{"compound": "Hf2ZrMoN4", "space_group": "P3m1", "method": "PET-OMat-S (machine-learned potential)", "remark": "without LO-TO splitting", "top zone-centre optical mode [cm-1]": 468}
{"compound": "ordered Hf0.5Zr0.5N", "space_group": "P4/mmm", "method": "GGA-PBEsol", "remark": "without LO-TO splitting", "top zone-centre optical mode [cm-1]": 521}
{"compound": "ordered In0.8Ga0.2As", "space_group": "Imm2", "method": "PET-OMAD-S (machine-learned potential)", "remark": "without LO-TO splitting", "top zone-centre optical mode [cm-1]": 237, "expt.": "In0.8Ga0.2As (alloy, F-43m): highest zone-centre phonon 250 cm⁻¹ (far-infrared reflectivity)"}
{"compound": "wurtzite GaP", "space_group": "P63mc", "method": "PBE+D2", "remark": "without LO-TO splitting", "top zone-centre optical mode [cm-1]": 378, "expt.": "GaP (zinc blende, F-43m): highest zone-centre phonon 367 cm⁻¹ (Raman spectroscopy)"}